{"formula": "GeSi2C2", "sg": "R3m", "case": "at 1 GPa", "xc": "DFT (LDA)", "mean density of states in a window of roughly ±0.2 eV centred on EF [states/eV per atom]": 0.205}
{"formula": "CaMnO3", "sg": "R-3", "xc": "DFT-r2SCAN", "magnetic moment per atom [μB per atom]": 0.0}
{"formula": "MoO3", "case": "two-dimensional crystal", "xc": "GLLB-SC", "computed Eg (direct) [eV]": 4.344}
{"formula": "CrGeTe2", "sg": "Pnnm", "xc": "BLYP", "mean density of states in a window of roughly ±0.2 eV centred on EF [states/eV per atom]": 0.247, "spin polarization near the Fermi level [%]": 99.09, "maximum site-projected spin moment [μ_B]": 3.815}
{"formula": "Sn2HfRuO6", "sg": "C2/m", "xc": "MACE-MPA-0 (machine-learned potential)", "enthalpy of formation [eV/atom]": -1.9}
{"formula": "ordered Sn0.5Ge0.3Si0.2", "sg": "Cm", "xc": "DFT-PBE", "shortest bond length from Sn to its first coordination sphere [angstrom]": 2.634, "longest center-to-vertex distance in the Sn coordination polyhedron [angstrom]": 2.864}
{"formula": "Ta2Nb2TiMoN6", "sg": "P-6", "xc": "DFT-PBE", "mean density of states in a window of roughly ±0.4 eV centred on EF [states/eV per atom]": 0.159}
{"formula": "WPt2Te6", "case": "two-dimensional crystal", "xc": "DFT-PBEsol", "work function [eV]": 4.1}
{"formula": "AgBP2S6", "case": "two-dimensional crystal, biaxially strained in plane by +0.75%", "xc": "MACE-MPA-0 (machine-learned potential)", "lowest Γ-point phonon frequency excluding acoustic modes (imaginary reported as negative) [cm⁻¹]": 24.79}
{"formula": "AuCuSn8", "sg": "C222", "xc": "DFT-PBE", "enthalpy of formation [eV/atom]": 0.0}
{"formula": "Lu2Si2O7", "sg": "Fd-3m", "case": "uniaxial strain ∥ [110]: +1%, transverse dimensions constant", "xc": "DFT-PBEsol", "remark": "doubtful", "harmonic mean of the directional hole effective masses [m_e]": 1.318}
{"formula": "Ag2CrF5", "sg": "C2/c", "xc": "PBE+U", "lattice parameter along the a axis [angstrom]": 11.12, "cell parameter along the b axis [angstrom]": 5.746, "c-axis length [angstrom]": 7.808, "β (conventional cell) [degrees]": 110.6}
{"formula": "AsI3", "case": "two-dimensional crystal, biaxially strained in plane by +2%", "xc": "PET-OMat-S (machine-learned potential)", "energy difference ΔE with respect to the unstrained lattice [meV per atom]": 3.115, "mean in-plane 2D stress (positive = tensile) [N/m]": 0.414}
{"formula": "ordered Zn0.75Cd0.25S0.5Se0.25Te0.25", "sg": "Cm", "case": "biaxial ε∥ = +1.5%, (001) plane", "xc": "DFT-r2SCAN", "energy difference ΔE with respect to the unstrained lattice [meV per atom]": 3.296, "average of the two in-plane principal stresses (tension taken as positive) [GPa]": 1.544}
{"formula": "ordered Ga0.4Al0.6P", "sg": "C2", "xc": "DFT-PBEsol", "remark": "without LO-TO splitting", "highest phonon wavenumber at q = 0 (without LO–TO splitting) [cm⁻¹]": 439}
{"formula": "FeCoB2", "sg": "Pmn21", "case": "biaxial ε∥ = +0.75%, (010) plane", "xc": "DFT-PBEsol", "magnetic moment per atom [μB per atom]": 0.3}
{"formula": "Mg2Hf3O8", "sg": "P63mc", "xc": "SevenNet-l3i5 (machine-learned potential)", "volume per atom [A^3/atom]": 13}
{"formula": "Fe3Rh4In", "sg": "Pmmm", "xc": "DFT-PBEsol", "magnetic moment per atom [μB per atom]": 1.6}
{"formula": "Li6Fe5NiO12", "sg": "C2/m", "xc": "PBE+U", "enthalpy of formation [eV/atom]": -1.9}
{"formula": "Li3As", "sg": "P6/mmm", "xc": "DFT (LDA)", "volume per atom [A^3/atom]": 21, "experimental value": "Li3As (P63/mmc): volume = 16.27 Å³/atom (diffraction)"}
{"formula": "Sr2PtTeO6", "sg": "I4/m", "case": "biaxial ε∥ = +1.5%, (100) plane", "xc": "DFT-PBE", "volume per atom [A^3/atom]": 14}
{"formula": "ordered Sc0.5Al0.5N", "sg": "P3m1", "xc": "revTPSS", "volume per atom [A^3/atom]": 13}
{"formula": "ordered Ta0.5Nb0.5S1.5Se0.5", "sg": "P3m1", "case": "biaxial ε∥ = +0.8%, (0001) plane", "xc": "DFT-PBEsol", "mean density of states in a window of roughly ±0.2 eV centred on EF [states/eV per atom]": 0.838}
{"formula": "Hf2N2O", "sg": "C2/c", "case": "biaxial ε∥ = -2%, (001) plane", "xc": "DFT-PBEsol", "volume per atom [A^3/atom]": 12}
{"formula": "TaHfSi2", "sg": "R-3m", "xc": "DFT-PBEsol", "density [g/cc]": 9.851, "nearest-neighbor distance averaged over all atoms [angstrom]": 2.579, "lattice parameter along the a axis [angstrom]": 3.658, "c-axis length [angstrom]": 18.14, "average nearest-neighbor distance at the 6-coordinate Hf site [angstrom]": 2.635}
{"formula": "V2Zr2C3N", "sg": "R-3m", "xc": "PET-MAD-S 1.6 (machine-learned potential)", "lowest Γ-point phonon frequency excluding acoustic modes (imaginary reported as negative) [cm⁻¹]": 13.71}
{"formula": "zinc-blende Si0.5Ge0.5", "case": "biaxial ε∥ = -1.6%, (001) plane", "xc": "optB88-vdW", "energy difference ΔE with respect to the unstrained lattice [meV per atom]": 5.230, "average of the two in-plane principal stresses (tension taken as positive) [GPa]": -2.421}
{"formula": "BaZrO3", "sg": "I4/mcm", "xc": "DFT (LDA)", "computed bandgap [eV]": 3.1, "experimental value": "BaZrO3 (cubic perovskite, Pm-3m): band gap = 5.3 eV"}
{"formula": "ordered RuGe0.75Si0.25", "sg": "R3", "xc": "DFT-PBEsol", "remark": "doubtful: it includes the strain energy of another functional's geometry", "enthalpy of formation [eV/atom]": -0.4}
{"formula": "WO3", "sg": "Im-3", "xc": "DFT-PBE", "computed bandgap [eV]": 0.6, "experimental value": "WO3 (P21/c): band gap = 2.6 eV"}
{"formula": "bcc Zr", "xc": "DFT-r2SCAN", "volume per atom [A^3/atom]": 23, "experimental value": "volume = 23.72 Å³/atom (diffraction)"}
{"formula": "MgMnTe2", "sg": "Pmn21", "xc": "PET-OMat-S+D3(BJ) (machine-learned potential)", "remark": "not the ground state", "G_VRH [GPa]": 9.91, "E_VRH [GPa]": 27.47, "Poisson's ratio (Voigt–Reuss–Hill average)": 0.386, "polycrystalline longitudinal sound velocity [km/s]": 3.494, "transverse sound velocity vt of the polycrystalline aggregate [km/s]": 1.507, "Debye temperature ΘD from the average sound velocity [K]": 160.0}